- MnP-type palladium monosilicide [Pnma]: MACE-MPA-0 (machine-learned potential) volume per atom 14.7 A^3/atom [measured: volume = 14.65 Å³/atom (diffraction)]